With RPBE, we obtain for bare TiC(100) a work function of 4.27 eV.
Calculations on a cobalt monosilicide(310) slab (P2₁3) (outer planes as cut: Si/Co/Si/Co at depths of 0.0/0.1/0.4/0.6 Å) with rev-vdW-DF2 (remark: not checked against measurements) yield a work function of 4.80 eV. Experiment gives CoSi (P213) a work function of 4.87 eV (polycrystal).
Calculations on a nickel monosilicide(100) slab (Pnma) (outer planes as cut: Si/Ni/Ni/Si at depths of 0.0/0.9/1.0/1.9 Å, axes: 5.2 × 3.4 × 5.6 Å) with RPBE//rev-vdW-DF2 (remark: not checked against measurements) yield a work function of 4.74 eV. In experiments on NiSi (Pnma), the work function is 4.84 eV (approximate value).
With PBEsol, we obtain for the (5 1̄ 1)-oriented surface of ruthenium monoaluminide (Pm3̄m) (unreconstructed, vicinal to Al-ended (100), second lowest-energy edge termination in PBEsol at midway chemical potentials, whose least coordinated atom is Al with 4 neighbours, with 1 more Al atom per period than the crystal and its terraces would have) (remark: not checked against measurements) a work function of 3.74 eV.
With PBEsol, we obtain for one layer of pseudomorphic Ir on Cu(111) (remark: the added element's arrangement is assumed) a work function of 5.72 eV.
Calculations on the (20-21) surface of Ru (P63/mmc) (unreconstructed, terrace ending in a close pair of planes, vicinal to (10-10), second lowest-energy edge termination in PBEsol, whose least coordinated atom is Ru with 6 neighbours) with PBEsol (remark: not checked against measurements) yield a work function of 4.43 eV. Experiment gives Ru (hexagonal close packed, P63/mmc) a work function of 4.71 eV.
With RPBE on rescaled PBEsol geometries, we obtain for the (2 1 1̄)-oriented surface of moly disilicide (C11b structure, unreconstructed, vicinal to (110), lowest-energy edge termination in PBEsol at midway chemical potentials, whose least coordinated atom is Si with 5 neighbours, stoichiometric) (remark: not checked against measurements) a work function of 4.36 eV.
With rev-vdW-DF2, we obtain for bare WC(0001), ending in W a work function of 5.11 eV.
Calculations on (111) cleavage through a layer of substitutional Pb on Al sites in aluminium (Fm3̄m) (Γ_Pb = 3.63 nm⁻² (1 per 4 primitive 2D cells), cell charge q = 0, cut between atomic planes spaced by 2.30 Å, post-cleavage state with Pb on the geometry-optimized surface) with r²SCAN yield a work function (of the face with Pb) of 3.81 eV.
With RPBE on r²SCAN+rVV10 geometries, we obtain for Nb(110) (clean surface) a work function of 4.36 eV.
With optB88-vdW//rev-vdW-DF2, we obtain for the (111) surface of CuAl (C2/m) (outer planes as cut: Al2/Cu2/Al2/Cu at depths of 0.0/0.4/0.7/1.5 Å, axes: 12.1 × 4.1 × 6.9 Å) (remark: not checked against measurements) a work function of 4.44 eV.
Calculations on a tantalum disilicide(101̄0) slab (P6₄22) (outer planes as cut: Si/Ta2/Si/Si2 at depths of 0.0/0.8/1.5/2.2 Å) with rev-vdW-DF2 (remark: not checked against measurements) yield a work function of 4.62 eV. As measured, TaSi2 (P6222) has a work function of 4.71 eV (298 K).
Calculations on a zirconium disilicide(110) slab (Cmcm) (outer planes as cut: Si/Si/Si/Zr at depths of 0.0/0.4/1.1/1.6 Å, axes: 3.7 × 14.8 × 3.7 Å) with rev-vdW-DF2 (remark: not checked against measurements) yield a work function of 5.06 eV. When ZrSi2 (Cmcm) is measured, the work function is 3.9 eV (approximate mid-value of reported values).
With RPBE on rescaled PBEsol geometries, we obtain for an elemental rhodium(354) slab (Fm3̄m) (unreconstructed (111) vicinal) (remark: not checked against measurements) a work function of 4.71 eV. As measured, Rh (fcc, Fm-3m) has a work function of 4.75 eV (polycrystal).
Calculations on a diplatinum silicide(301) slab (I4/mmm) (outer planes as cut: Pt/Pt/Si/Pt at depths of 0.0/0.6/1.0/1.3 Å, axes: 4.0 × 4.0 × 6.0 Å) with RPBE//rev-vdW-DF2 (remark: not checked against measurements) yield a work function of 4.66 eV. Measurements on Pt2Si (I4/mmm) find a work function of 5.17 eV (photoemission in ultrahigh vacuum).
Calculations on a ruthenium monosilicide(211) slab (Pm3̄m) with optB88-vdW//rev-vdW-DF2 (remark: not checked against measurements) yield a work function of 4.84 eV.